| crystal | symmetry | system | method | remark | result | measured |
|---|---|---|---|---|---|---|
| Pd<sub>3</sub>In<sub>2</sub> | P-3m1, #164 | - | MACE-MPA-0 (machine-learned potential) | - | volume 19.7 Å³/atom | - |
| Ba<sub>3</sub>C | Cmme, #67 | - | HSE | - | volume 44.0 Å³/atom | - |
| Ta<sub>2</sub>MoSi<sub>2</sub> | P4/mbm, #127 | - | r2SCAN+SOC | - | density of states within about 0.2 eV of the Fermi level 0.524 states/eV per atom | - |
| CuGa2PSe2 | I-4m2 | on the lattice of CuGa2AsSe2 | GGA-PBEsol | - | reflectance at 589 nm 31.25 %; refractive index at 589 nm 3.342; extinction coefficient at 589 nm 0.768; refractive index at 193 nm 1.715; extinction coefficient at 193 nm 2.663 | - |
| ordered PbSe<sub>0.5</sub>Te<sub>0.5</sub> | P-3m1, #164 | - | HSE | - | theoretical smallest direct gap 1.344 eV | PbSe0.5Te0.5 (alloy, Fm-3m): band gap = 0.3 eV (300 K, optical gap) |
| CoSb2-type iridium pernitride | - | under uniaxial strain of +0.5% in the [010] direction | HSE | - | mean electron effective mass 1.43 m_e | - |
| Ti2VTe4 | P-1 | +2.4% biaxial strain in the (001) plane, other dimensions held | GGA-PBEsol | - | mean distance to the nearest neighbour 2.727 Å; shortest distance from Ti to its first shell of neighbours 2.704 Å; longest distance from Ti to its first shell of neighbours 2.959 Å | - |
| Ti<sub>2</sub>MnIr<sub>2</sub>PdAl<sub>2</sub> | P-4m2, #115 | (001) biaxial strain, ε<sub>∥</sub> = +2.4%, ε<sub>⊥</sub> = 0 | GGA-PBEsol | - | density of states within about 0.2 eV of the Fermi level 0.365 states/eV per atom; mean in-plane stress, positive in tension 10.09 GPa | - |
| Cr<sub>4</sub>MoN<sub>3</sub> | P6<sub>3</sub>/mmc, #194 | - | PBEsol+DMFT | - | largest lasting moment of a d shell in the paramagnet 2.546 μB; largest instantaneous moment of a d shell 2.876 μB | - |
| In3Al2NSb4 | C2 | - | r²SCAN | - | formation energy -0.25 eV/atom | - |
| TlGaCl<sub>6</sub> | C2, #5 | - | rev-vdW-DF2 | - | median energy of the optical transitions 7.258 eV | - |
| Ti<sub>3</sub>Rh<sub>2</sub>Cu<sub>2</sub>Al | Pmm2, #25 | ε<sub>biax</sub> = +0.8% in the (001) plane | r²SCAN | - | lattice constant a 4.377 Å; lattice constant b 4.446 Å; lattice constant c 6.021 Å; density 7.134 g/cm³; mean distance to the nearest neighbour 2.502 Å; shortest distance from Ti to its first shell of neighbours 2.471 Å | - |
| In<sub>7</sub>P<sub>6</sub>Sb | Cm, #8 | - | GW (G₀W₀@HSE06) | - | theoretical band gap 0.94 eV | - |
| C<sub>5</sub>H<sub>8</sub>F<sub>4</sub>N<sub>2</sub>O | C2/c, #15 | P = 0.5 GPa | PET-OMat-S+D3(BJ) (machine-learned potential) | - | volume 8.8 Å³/atom | C5H8F4N2O (C2/c) at ambient pressure: volume = 9.04 Å³/atom (93 K, diffraction) |
| Co3Pd5 | P4/mmm | - | LDA | - | net magnetic moment 0.91 μB/atom | - |
| NaCaSbCl<sub>6</sub> | P312, #149 | - | r²SCAN | - | elastic Debye temperature 203.0 K | - |
| HoAl<sub>2</sub> | Fd-3m, #227 | under uniaxial strain of +3.6% in the [001] direction | SCAN+rVV10 | not the ground state | density of states within about 0.2 eV of the Fermi level 1.625 states/eV per atom; spin polarisation near the Fermi level -70.59 %; largest spin moment on one atom 3.829 μB | unstrained HoAl2 (Fd-3m): ordered moment = 8.6 μB (for Ho, polarized neutron diffraction) |
| Sr<sub>2</sub>Au<sub>6</sub>Pb | Fm-3m, #225 | - | PET-MAD-S 1.6 (machine-learned potential) | - | formation energy -0.49 eV/atom | - |
| La<sub>2</sub>AgAuIn<sub>4</sub> | Amm2, #38 | - | r²SCAN | - | density 8.681 g/cm³; mean distance to the nearest neighbour 2.999 Å; lattice constant a 7.365 Å; lattice constant b 4.835 Å; lattice constant c 11.19 Å; mean distance from the In site to its 5 nearest neighbours 2.945 Å | - |
| W6Cu7 | R-3m | - | r²SCAN | - | lowest optical phonon at the zone centre (negative if imaginary) 87.57 cm⁻¹ | - |
| Li<sub>2</sub>SrO<sub>2</sub> | P-3m1, #164 | - | HSE06+BSE | - | binding energy of the lowest direct exciton 0.602 eV; energy of the lowest bright exciton 5.374 eV; refractive index at 589 nm with excitons 1.952 | - |
| BaFeGeO6 | P312 | on the lattice of BaRuGeO6 | TASK | - | density of states within about 0.2 eV of the Fermi level 0.701 states/eV per atom; spin polarisation near the Fermi level 99.27 %; largest spin moment on one atom 2.937 μB | - |
| Sb<sub>4</sub>SeS<sub>2</sub> | R-3m, #166 | - | vdW-DF3-opt1 | - | formation energy -0.21 eV/atom | - |
| TaCoNiAl | F-43m | - | RPA@r2SCAN | - | formation energy -0.38 eV/atom | - |
| NbVNi<sub>6</sub> | P-6m2, #187 | - | MACE-MPA-0 (machine-learned potential) | - | volume 11.9 Å³/atom | - |
| UNi2In | Fm-3m | - | HISS | - | volume 17.2 Å³/atom | - |
| NbMn<sub>2</sub>Te<sub>6</sub> | C2/m, #12 | at the lattice parameters of NbTi<sub>2</sub>Te<sub>6</sub> | rVV10 | - | density of states within about 0.2 eV of the Fermi level 0.500 states/eV per atom; spin polarisation near the Fermi level -41.00 %; largest spin moment on one atom 2.776 μB | - |
| Mg4ZnSeTe4 | Cm | - | LDA | - | mean electron effective mass 0.15 m_e | - |
| tetragonal strontium stannate | - | - | r²SCAN | - | mean electron effective mass 0.30 m_e | - |
| Rh2B3 | P63/mmc | - | GGA-PBEsol | - | formation energy -0.18 eV/atom | - |
| ordered Ta<sub>0.5</sub>Nb<sub>0.5</sub>C | P-3m1, #164 | P = 16 GPa | GGA-PBEsol | - | volume 12.2 Å³/atom | - |
| CoNiMn2 | P-6m2 | - | HSE | doubtful: the run may have ended in a false, metastable or unconverged electronic or spin state | volume 10.0 Å³/atom | - |